DFT results

NaFeP (P4/nmm), double counting: fixed, kelvin: 600 by PBEsol+DMFT at 600 K with a fixed double counting, paramagnetic → E_g (DMFT, paramagnetic) 0.0 eV, mass renormalisation factor within DMFT 1.8, Sommerfeld constant per formula unit calculated within DMFT 7.1 mJ/(mol K²), largest screened local moment along one axis from paramagnetic DMFT 0.7 μB, maximum DMFT instantaneous local moment √⟨m_z²⟩ 1.96 μB
triclinic BaZnRuO5 (P-1) by r2SCAN → cell volume per atom 13.1 Å³/atom
monoclinic NH4HCO2 (Pc) by r2SCAN+rVV10 → calculated smallest direct gap 5.09 eV
monoclinic SrMgP2Se6 (P2_1) by r2SCAN+rVV10 → ΔH_f -0.87 eV per atom
rhombohedral Sr3NiIrO6 (R-3c) by r2SCAN (remark: the magnetic order is undecided) → max. atomic moment 1.64 μB, saturation magnetisation μ_0M_s 0.24 T [lab value: ordered moment 1.5 μB (rhombohedral chain structure (K4CdCl6-type), for Ni, 2 K, neutron powder diffraction)]
monoclinic CsBe2H5 (C2) by r2SCAN → cell volume per atom 13.3 Å³/atom
monoclinic MnNb2S4 (Pc) by HSE06+D3 → calculated smallest direct gap 1.33 eV, mass density 5.18 g cm⁻³ [lab value: Mn0.5NbS2 (alloy, hexagonal): density 4.71 g/cm³]
rhombohedral La5Co19 (R-3m) by r2SCAN → cell volume per atom 15.2 Å³/atom
trigonal BiMnNbO6 (P312), pH: 0 by a Pourbaix diagram (r2SCAN, with tabulated energies of ions and oxides) → highest energy above the Pourbaix hull at pH 0 for potentials from 1.23 to 1.8 V 0.11 eV per atom, highest atomic fraction in aqueous or gaseous species (excluding O and H atoms) at pH 0 over the potential range 1.23 to 1.8 V 33 %, volume ratio of oxygen-containing solid products to the parent phase at its least stable potential between 1.23 and 1.8 V at pH 0 0.8
Ba7NbSi2N9 (P21/m) by r2SCAN → calculated smallest direct gap 1.27 eV
Rb2TlInH4 (Pmc21) by HSE06 → ΔH_f -0.11 eV per atom
Hf3VNi2Si4 (Cm) by r2SCAN → mass density 9.15 g cm⁻³, cohesive energy 5.96 eV per atom, N(E_F) 0.49 per eV per atom
orthorhombic LaAc3Fe4O12 (Pmc2_1) by r2SCAN linear response → magnon bandwidth from linear-response theory 109 meV, Curie-Weiss temperature from linear response -867 K, spin-wave speed c from linear-response exchange parameters 38.7 km/s
triclinic Na3Ni11Co3O28 (P1) by r2SCAN+rVV10 → shear modulus 39 GPa, E-modulus 98 GPa
monoclinic LuPaO4 (C2/m) by r2SCAN → mass density 10.30 g cm⁻³, E_compound − E_competing phases 6 meV per atom, cohesive energy 7.61 eV per atom
alpha-Zn3(PO4)2 by r2SCAN → mass density 3.83 g cm⁻³, E_compound − E_competing phases -21 meV per atom, cohesive energy 4.74 eV per atom [lab value: density 3.83 g/cm³ (monoclinic)]